Compound  Symmetry  Case  Functional  Remark  Result  experiment
LaIrSbO6  P312  -4.5% biaxial strain parallel to (0001)  HSE12s  -  highest spin moment of any atom 0.682 μ_B  -
MgVF6  C2/m  +1% biaxial strain in the (100) plane  HISS  -  highest spin moment of any atom 0.833 μ_B  -
AgNi2IO6  R3  +2% biaxial strain parallel to (0001)  DFT-PBEsol  not the ground state  highest spin moment of any atom 1.539 μ_B; strain energy per atom 6.844 meV per atom; average in-plane stress (σ_xx + σ_yy)/2 (tensile > 0) 4.765 GPa  -
SrBiFeSnO6  R3  -  TASK  not the ground state  highest spin moment of any atom 4.251 μ_B  -
Fe3Sn  P6_3/mmc  +1% axial strain along [1-100] at fixed cross-section  HISS  doubtful: the cells may be in different spin or electronic states, so their differences needn't come from the stated change  highest spin moment of any atom 3.018 μ_B  unstrained Fe3Sn (D0_19, P63/mmc): ordered moment 2.27 μB (for Fe, 77 K)
CeMnFeGe2  I-4m2  -  DFT-r2SCAN  -  highest spin moment of any atom 3.608 μ_B  -
glaserite-type K3ErV2O8  P-3m1  -  r2SCAN+SOC  -  highest spin moment of any atom 2.864 μ_B; maximum absolute m_orb over all atomic sites 0.961 μ_B  -
CoCu3  Pm-3m  moments aligned in the same direction  WC  -  highest spin moment of any atom 1.306 μ_B  -
MnAl2TiO6  R3  -  DFT-r2SCAN  not the ground state  highest spin moment of any atom 4.217 μ_B  -
CaMnWO6  P312  -  WC  -  highest spin moment of any atom 2.668 μ_B  -
manganese(III) oxide  Ia-3  -  PBEsol+SOC  -  highest spin moment of any atom 3.756 μ_B; maximum absolute m_orb over all atomic sites 0.016 μ_B  Mn2O3 (Pbca): ordered moment 4.2 μB (for Mn, 2 K, neutron powder diffraction)
AuFeClBr3  P1  -  DFT-HSE06  -  highest spin moment of any atom 3.928 μ_B  -
FeBi2F8  C2/m  +1.5% biaxial strain parallel to (001), zero out-of-plane strain  DFT-PBEsol  -  highest spin moment of any atom 3.436 μ_B; strain energy per atom 3.452 meV per atom; average in-plane stress (σ_xx + σ_yy)/2 (tensile > 0) 2.452 GPa  -
gadolinium vanadate  P2/c  constrained to the GdTaO4 lattice  SCAN+rVV10  -  highest spin moment of any atom 6.828 μ_B  -
Au2Cu2O3  I4_1/amd  -  DFT-HSE06  doubtful  highest spin moment of any atom 0.703 μ_B  -
iron(II) oxide  P6_3mc  constrained to the CoO lattice  DFT-r2SCAN  -  highest spin moment of any atom 3.324 μ_B  FeO (Fm-3m): ordered moment 4.03 μB (for Fe, for the composition Fe₀.₉₉O, at 8 K, by neutron diffraction, on a powder)
LuVNO  P4/mmm  +1.5% biaxial strain in the (001) plane  DFT-HSE06  -  highest spin moment of any atom 2.517 μ_B; strain energy per atom 7.689 meV per atom; average in-plane stress (σ_xx + σ_yy)/2 (tensile > 0) 6.137 GPa  -
ScVO3  Pnma  -  SOGGA  -  highest spin moment of any atom 1.770 μ_B  -
CrMn2I6  C2/m  +1% biaxial strain parallel to (001)  BEEF-vdW  -  highest spin moment of any atom 4.425 μ_B; strain energy per atom 1.045 meV per atom; average in-plane stress (σ_xx + σ_yy)/2 (tensile > 0) 0.476 GPa  -
Ba4NiTaO8  Cmmm  -  DFT-HSE06  -  highest spin moment of any atom 1.102 μ_B  -
CrGaB2O6  R-3  magnetic ordering: UUD  AM05  -  highest spin moment of any atom 2.400 μ_B; E − E(FM start) 0.840 meV per Cr atom  -
Cr3MnSe8  R-3m  -  DFT-HSE06  -  highest spin moment of any atom 3.646 μ_B  -
MnCdGe2As4  I-4  -  DFT-r2SCAN  -  highest spin moment of any atom 4.272 μ_B  -
double perovskite Ba2CoMoO6  -  -  LDA+U  -  highest spin moment of any atom 2.702 μ_B  ordered moment 2 μB (for Co, 4 K, neutron diffraction)